First-principles data

| Compound | Symmetry | System | expt. | Theory | Remark | Result |
|---|---|---|---|---|---|---|
| SnGe9Si2 | P-4m2 | neutral Ge-on-Sn antisite, 48-atom cell, from the pure elements | - | LDA | doubtful: it includes the strain energy of another functional's geometry | defect formation energy -0.07 eV |
| calcium metavanadate (CaV2O6) | C2/m | C_O (site 3 of 3), 1 in 18 | - | SCAN | - | total magnetic moment per cell 2 μB |
| Cr3Mn3O8 | C2/m | neutral O vacancy (site 2 of 3), 28-atom cell, from the pure elements | - | r²SCAN | not the ground state | defect formation energy 5.22 eV |
| HgSnS | P2_1/m | (010) facet, 9.9 Å film | - | r²SCAN | - | ionisation energy 4.24 eV |
| orthorhombic lanthanum scandate | Pnma | Hf_Sc, 1 in 8 | undoped LaScO3 (Pnma): band gap = 6.0 eV (onset of optical conductivity) | vdW-DF-cx | - | computed maximum gap around the Fermi energy 3.950 eV; computed highest occupied to lowest unoccupied eigenvalue gap 0.000 eV |
| Si5CGe4 | Cm | (010) facet, 7.5 Å film | - | LDA | - | conduction band minimum below the vacuum level 4.53 eV |
| Ge7Si9 | Cm | neutral V_Si (site 1 of 9), 48-atom cell, Si-rich | - | PET-OMat-S (machine-learned potential) | - | defect formation energy 2.75 eV |
| Cd4ZnS5 | Imm2 | (010) facet, 10.2 Å film | - | HSE | - | average nearest-neighbor distance 2.436 Å; film thickness (nucleus to nucleus) 8.490 Å; smallest interatomic separation 2.353 Å |
| Si2C | I-4m2 | neutral Si vacancy (next to 4 C), 54-atom cell, Si-rich | - | r²SCAN | - | defect formation energy 3.21 eV |
| NaPSe3 | C2/m | (010) surface, 7.7 Å film | - | HSE | - | ionisation energy 5.05 eV |
| Hf3TiTa4Cr4 | P2/m | - | - | SevenNet-0 (machine-learned potential) | - | transverse sound velocity vt of the polycrystalline aggregate 1.711 km s⁻¹; θD^el 224.7 K |
| Li2H6PtO6 | P-3 | - | - | MACE-MPA-0+D3(BJ) (machine-learned potential) | - | volume 7.4 Å^3/atom |
| tungsten sulfoselenide (WSeS) | P-6m2 | neutral V_W (next to 6 Se), 24-atom cell | - | GGA-PBEsol | doubtful: the moment doesn't fit the electron count, so bands are partly filled on this k-mesh | total magnetic moment per cell 0.681 μB; largest local magnetic moment (spin contribution) 0.074 μB |
| CoCu2Al | R3m | (11-20) facet, 5.2 Å film | - | HSE | - | magnetization M 0.46 μ_B/atom |
| Hf4GaSnN2 | P-6m2 | - | - | HSE12s | - | near-Fermi-level density of states (DOS, window half-width ≈ 0.2 eV) 0.330 states/eV per atom |
| InGa5S6 | P3m1 | Zn substituting for In, 1 in 4 | - | r²SCAN+D3(BJ)-ATM | - | computed maximum gap around the Fermi energy 1.584 eV; computed highest occupied to lowest unoccupied eigenvalue gap 0.000 eV |
| Hf2VS6 | R-3 | atomically thin sheet, 1 layer | - | HSE06+D3(BJ) | doubtful: it includes the strain energy of another functional's geometry | heat of formation -1.44 eV atom⁻¹ |
| Sr6InAl | I4/mmm | - | - | GGA-PBEsol | - | B0 18 GPa |
| MnAu2Al | P6_3/mmc | - | - | HISS | - | near-Fermi-level density of states (DOS, window half-width ≈ 0.4 eV) 0.191 states/eV per atom; spin polarization near the Fermi level 12.27 %; largest local magnetic moment (spin contribution) 4.641 μB |
| YAlCO | P6_3mc | (11-20) facet, 3.4 Å film | - | BEEF-vdW | doubtful: it includes the strain energy of another functional's geometry | E_surf 1.41 J/m² |
| Ti2TaIr | P4/mmm | - | - | HSE | doubtful: it includes the strain energy of another functional's geometry | heat of formation -0.60 eV atom⁻¹ |
| B2S2O9 | - | neutral O vacancy (site 5 of 5) in a sheet, 52-atom cell | - | HSE12s | doubtful | conduction band minimum below the vacuum level 2.12 eV |
| TaPd6Al | P4/mmm | neutral Ta vacancy, 32-atom cell | - | LAK | - | near-Fermi-level density of states (DOS, window half-width ≈ 0.4 eV) 0.527 states/eV per atom |
| double perovskite Ba2LaIrO6 | R-3 | N_O, 1 in 18 | - | r²SCAN | - | unit-cell edge length a 6.065 Å; lattice parameter c 14.92 Å; mean dopant–nearest-neighbour distance 1.786 Å; relative variation of the volume per atom 0.466 % |